Calculated properties

crystal & symmetry & system & measured & functional & remark & result \\
\hline
Cu & Fm-3m & (311) surface, 14.0 Å film & work function 4.42 eV ((311) face) & r²SCAN & - & work function 4.5 eV \\
Cu1 O2 Sn1 & P4mm & two-dimensional crystal, 4-layer slab & - & PBEsol+D3(BJ) & - & density of states within about 0.2 eV of the Fermi level 0.389 states/eV per atom \\
Al1 N3 Sc1 Y1(11-20) surface & P3m1 & t_film = 9.5 Å & - & PBE & - & ionization energy 3.1 eV \\
ordered In0.8Ga0.2P0.2As0.8 & R3m & - & - & SevenNet-l3i5 (machine-learned potential) & - & lowest optical phonon at the zone centre (negative if imaginary) 33.23 cm⁻¹ \\
face-centered cubic Au(311) surface & - & t_film = 12.5 Å & - & PBE & - & mean distance to the nearest neighbour 2.866 Å; distance between the film's outermost nuclei 10.98 Å; shortest distance between two atoms 2.831 Å \\
ordered Ga0.8Al0.2As(100) surface & Imm2 & t_film = 4.0 Å & - & r2SCAN+D3(BJ) & - & ionization energy 5.6 eV \\
ordered In0.8Al0.2As0.4Sb0.6(010) surface & Cm & t_film = 6.7 Å & - & PBEsol & - & electron affinity 4.6 eV \\
Cd4Se3Te & P3m1 & Sb substituting for Cd (site 2 of 4), 1 in 16 & - & PBEsol & doubtful: the moment doesn't fit the electron count, so bands are partly filled on this k-mesh & net spin moment of the cell 0.645 μB; largest spin moment on one atom 0.104 μB \\
Mn1 O4 V1 & Cmmm & - & - & PBEsol & - & lowest optical phonon at the zone centre (negative if imaginary) 160.9 cm⁻¹ \\
MoPt2-type VPt2(001) surface & - & t_film = 16.8 Å & - & PBE & - & work function 5.2 eV \\
Ni2TlS2 & I4/mmm & (101) surface, 3.6 Å film & - & PET-MAD-S 1.6 (machine-learned potential) & - & surface energy 0.4 J/m2 \\
Cl6 Cs2 Te1(111) surface & Fm-3m & t_film = 17.4 Å & - & PBE & - & ionization energy 5.9 eV \\